Simulation summary

| Formula | Space group | Case | Functional | Result | measured |
|---|---|---|---|---|---|
| indium monotelluride (InTe) | Fm-3m | at 2 gigapascals | r2SCAN | a-axis length 6.149 Å; theoretical density 6.925 g/cc; mean distance to the closest neighbouring atom 3.075 Å; shortest center-to-vertex distance in the Te coordination polyhedron 3.075 Å; distance from Te to its farthest first-shell neighbor 3.075 Å; dilatation ΔV/V -3.926 % | InTe (I4/mcm) at ambient pressure: density 6.29 g/cm³ (298 K); InTe (NaCl type, Fm-3m): a = 6.154 Å (metastable, retained from high pressure, X-ray powder diffraction) |
| WSSe | - | sheet, +1% uniaxial strain in its plane, at right angles to a shortest lattice vector | PBEsol | a-axis length 3.203 Å; unit-cell edge length b 5.606 Å; mean distance to the closest neighbouring atom 2.442 Å; distance between the outermost atomic planes 3.372 Å; shortest center-to-vertex distance in the Se coordination polyhedron 2.522 Å; distance from Se to its farthest first-shell neighbor 2.536 Å | - |
| InAl3 | I4/mmm | biaxially strained by -1% in the (001) plane | PBEsol | a-axis length 4.189 Å | - |
| copper gallium oxide (CuGaO2) | P3m1 | biaxially strained by -1% in the (0001) plane | PBE+D3(BJ) | a-axis length 3.180 Å; cell length c 16.16 Å; theoretical density 5.820 g/cc; mean distance to the closest neighbouring atom 1.913 Å; shortest center-to-vertex distance in the Cu coordination polyhedron 1.843 Å; distance from Cu to its farthest first-shell neighbor 2.074 Å | unstrained CuGaO2 (R-3m): density 6.034 g/cm³ (X-ray) |
| GST124 (GeSb2Te4) | R3m | - | rev-vdW-DF2 | a-axis length 4.282 Å; cell length c 41.23 Å; theoretical density 6.289 g/cc; mean distance to the closest neighbouring atom 2.993 Å; shortest center-to-vertex distance in the Sb coordination polyhedron 3.013 Å; distance from Sb to its farthest first-shell neighbor 3.209 Å | GeSb2Te4 (stable, layered, R-3m): density 6.467 g/cm³ (calculated from lattice parameters) |
| Mo3WNb | Fmm2 | biaxially strained by +1% in the (001) plane | PBEsol | a-axis length 3.190 Å; unit-cell edge length b 4.517 Å; cell length c 22.15 Å; theoretical density 11.75 g/cc; mean distance to the closest neighbouring atom 2.711 Å; shortest center-to-vertex distance in the Mo coordination polyhedron 2.693 Å | - |
| Ge6STe5 | P1 | - | PBEsol | a-axis length 4.193 Å; unit-cell edge length b 7.136 Å; cell length c 10.81 Å; theoretical density 6.102 g/cc; mean distance to the closest neighbouring atom 2.709 Å; shortest center-to-vertex distance in the Ge coordination polyhedron 2.503 Å | - |
| YSc2InN4 | Pmm2 | +2% biaxial strain in the (001) plane | PBEsol | a-axis length 3.335 Å; unit-cell edge length b 4.720 Å; cell length c 6.458 Å; theoretical density 5.711 g/cc; mean distance to the closest neighbouring atom 2.282 Å; shortest center-to-vertex distance in the Y coordination polyhedron 2.363 Å | - |
| Ge3Cl8 | P21/c | +1.6% uniaxial strain along [010] | rev-vdW-DF2 | a-axis length 6.892 Å; unit-cell edge length b 6.381 Å; cell length c 13.16 Å; theoretical density 3.083 g/cc; mean distance to the closest neighbouring atom 2.373 Å; shortest center-to-vertex distance in the Ge coordination polyhedron 2.284 Å | - |
| 3C-silicon carbide | - | biaxially strained by -0.5% in the (111) plane | PBEsol | a-axis length 4.346 Å; theoretical density 3.244 g/cc; mean distance to the closest neighbouring atom 1.880 Å; shortest center-to-vertex distance in the C coordination polyhedron 1.880 Å; distance from C to its farthest first-shell neighbor 1.886 Å; strain perpendicular to the (111) plane 0.108 % | unstrained SiC (3C polytype (zincblende), F-43m): a = 4.357 Å (single crystal, X-ray diffraction); unstrained SiC (cubic, F-43m): density 3.2 g/cm³ (298 K) |
| TiTaS2Se2 | C2/m | biaxially strained by +1.5% in the (100) plane | PBE+D3(BJ) | a-axis length 13.09 Å; unit-cell edge length b 3.451 Å; cell length c 5.984 Å; theoretical density 6.192 g/cc; mean distance to the closest neighbouring atom 2.488 Å; shortest center-to-vertex distance in the Ta coordination polyhedron 2.472 Å | - |
| PbCdSe2 | P4/mmm | at 1.5 GPa | r2SCAN | a-axis length 4.173 Å; cell length c 5.895 Å; theoretical density 7.724 g/cc; mean distance to the closest neighbouring atom 2.948 Å; average distance from the Se site to its 6 nearest neighbors 2.950 Å | - |
| Nb2YLaO8 | C2 | - | PBEsol | a-axis length 7.118 Å; unit-cell edge length b 11.16 Å; cell length c 5.111 Å; theoretical density 5.840 g/cc; mean distance to the closest neighbouring atom 1.964 Å; interaxial angle β in the conventional cell 130.7 ° | - |
| niobium (Nb) | - | - | PBE | a-axis length 3.307 Å; theoretical density 8.535 g/cc; mean distance to the closest neighbouring atom 2.864 Å | a = 3.3 Å (body-centred cubic, 300 K, X-ray diffraction), density 8.578 g/cm³ (bcc (A2), 293 K) |
| SnGe | Imm2 | biaxially strained by +1.2% in the (100) plane | PBEsol | a-axis length 4.275 Å; unit-cell edge length b 4.376 Å; cell length c 31.02 Å; theoretical density 5.476 g/cc; mean distance to the closest neighbouring atom 2.622 Å; shortest center-to-vertex distance in the Ge coordination polyhedron 2.536 Å | - |
| AuAgO | Cmme | +2.4% uniaxial deformation along [100] | PBEsol | a-axis length 6.510 Å; unit-cell edge length b 7.567 Å; cell length c 4.179 Å; theoretical density 10.35 g/cc; mean distance to the closest neighbouring atom 2.034 Å; shortest center-to-vertex distance in the Au coordination polyhedron 1.997 Å | - |
| NiPtSi2 | Pmc21 | +3.6% uniaxial deformation along [010] | r2SCAN | a-axis length 3.404 Å; unit-cell edge length b 6.021 Å; cell length c 5.327 Å; theoretical density 9.428 g/cc; mean distance to the closest neighbouring atom 2.331 Å; shortest center-to-vertex distance in the Si coordination polyhedron 2.308 Å | - |
| Al7P2As5 | R3m | - | PBE | a-axis length 4.007 Å; cell length c 68.70 Å; theoretical density 3.262 g/cc; mean distance to the closest neighbouring atom 2.437 Å; shortest center-to-vertex distance in the P coordination polyhedron 2.387 Å; distance from P to its farthest first-shell neighbor 2.429 Å | - |
| GaAlO3 | R3c | biaxially strained by +1.2% in the (0001) plane | LDA | a-axis length 4.909 Å; cell length c 12.99 Å; theoretical density 5.318 g/cc; mean distance to the closest neighbouring atom 1.884 Å; shortest center-to-vertex distance in the Ga coordination polyhedron 1.914 Å; distance from Ga to its farthest first-shell neighbor 2.083 Å | - |
| Pd2V9Er3 | Immm | - | PBE | a-axis length 4.437 Å; unit-cell edge length b 8.974 Å; cell length c 12.34 Å | - |
| cubic spinel cadmium chromite | - | - | PBE+U | a-axis length 8.768 Å | a = 8.596 Å (cubic spinel, powder, 300 K, X-ray diffraction) |
| BiCuF4 | R-3m | at 5 gigapascals | r2SCAN | a-axis length 4.011 Å; cell length c 17.09 Å; theoretical density 7.290 g/cc; mean distance to the closest neighbouring atom 2.231 Å; shortest center-to-vertex distance in the Cu coordination polyhedron 2.243 Å; distance from Cu to its farthest first-shell neighbor 2.400 Å | - |
| Sc4InN5 | R-3m | +0.75% biaxial strain in the (0001) plane | PBEsol | a-axis length 3.222 Å; cell length c 38.70 Å; theoretical density 5.221 g/cc; mean distance to the closest neighbouring atom 2.253 Å; shortest center-to-vertex distance in the N coordination polyhedron 2.232 Å; distance from N to its farthest first-shell neighbor 2.310 Å | - |
| InBiSb4Te9 | - | 2D sheet | PBEsol | a-axis length 4.249 Å; unit-cell edge length b 22.06 Å; mean distance to the closest neighbouring atom 2.986 Å; distance between the outermost atomic planes 7.396 Å; shortest center-to-vertex distance in the Sb coordination polyhedron 2.923 Å; distance from Sb to its farthest first-shell neighbor 3.170 Å | - |